First-principles data

Task: estimate the MACE-MPA-0 (machine-learned potential) result for PbZrO3 (Amm2).
Answer: cell volume per atom 15.3 Å³/atom
Experimentally, it has a volume of 14.36 Å³/atom (diffraction).

Q: What does DFT-PBE give for WMoSi4 (C2/m) (-3% biaxial strain in the (001) plane)?
A: The density of states within about 0.2 eV of the Fermi energy is 0.097 states/eV per atom.

Task: estimate the PET-OMat-S (machine-learned potential) result for FeTiO4 (C222) (under uniaxial strain of -0.75% in the [110] direction).
Answer: energy relative to the unstrained structure 0.263 meV atom⁻¹ and uniaxial stress (tension positive) -0.963 GPa

Q: What does AM05 give for Zr5HfN6 (C2/m)?
A: The density of states within about 0.4 eV of the Fermi energy is 0.304 states/eV per atom.

Task: estimate the DFT-PBEsol result for La2Sb (I4/mmm).
Answer: density ρ 7.048 g/cc, nearest-neighbor distance averaged over all atoms 3.277 Å, a 4.572 Å, c-axis length 18.01 Å and mean first-shell distance at the La site 3.555 Å
As measured, La2Sb (I4/mmm) has a density of 6.87 g/cm³ (298 K, X-ray density) and a = 4.626, c = 18.06 Å (powder, 298 K, X-ray diffraction).

Q: What does DFT-PBEsol give for a sheet of GeSb2Te4 (in-plane strain: -2%, biaxial) (remark: doubtful)?
A: The IP is 4.34 eV.

Q: What does DFT-PBEsol give for breithauptite (NiSb)?
A: The density of states within about 0.2 eV of the Fermi energy is 0.503 states/eV per atom and the average v_F is 6.155 10⁵ m/s.

Task: estimate the r2SCAN+D3(BJ) result for ordered Ta1.5Nb0.5O5 (Pm).
Answer: electron effective mass 0.67 m₀

Task: estimate the SevenNet-l3i5 (machine-learned potential) result for Zn5CdO6 (P-4m2).
Answer: E_form -1.35 eV/atom

Task: estimate the DFT-r2SCAN result for B2 RhFe (Pm-3m).
Answer: density of states within about 0.2 eV of the Fermi energy 0.852 states/eV per atom, average v_F 3.240 10⁵ m/s, spin polarization around the Fermi energy -82.29 % and maximum site-projected spin moment 3.379 Bohr magnetons
Experiment gives it an ordered moment of 3.17 μB (CsCl type, for Fe, ferromagnetic state above 320 K, near-equiatomic).

Q: What does DFT-r2SCAN give for ordered K1.5Li0.5O (Pn-3m) (under an applied pressure of 12 GPa)?
A: The cell volume per atom is 15.7 Å³/atom.

Q: What does r2SCAN+rVV10 give for IrPtGeSi (Pmn21) (under uniaxial strain of +1% in the [010] direction)?
A: The density of states within about 0.2 eV of the Fermi energy is 0.136 states/eV per atom.

Q: What does AM05 give for ordered Ta0.75Nb0.25C (Pm-3m) (remark: doubtful)?
A: The density of states within about 0.2 eV of the Fermi energy is 0.328 states/eV per atom.

Task: estimate the DFT-r2SCAN result for ordered Sn0.5Si2.5C (Cm) (-1.5% (001) biaxial strain).
Answer: cell volume per atom 16.0 Å³/atom

Q: What does DFT-r2SCAN give for ordered Sc0.5In0.5N (R-3m) (remark: doubtful: it includes the strain energy of another functional's geometry)?
A: The energy difference ΔE with respect to the P3m1 ordered configuration is 9.345 meV atom⁻¹.

Q: What does DFT (LDA) give for Au2Ag (Immm) (-3% (001) biaxial strain)?
A: The lowest ω_opt(Γ) (< 0 if imaginary) is 73.21 cm^-1.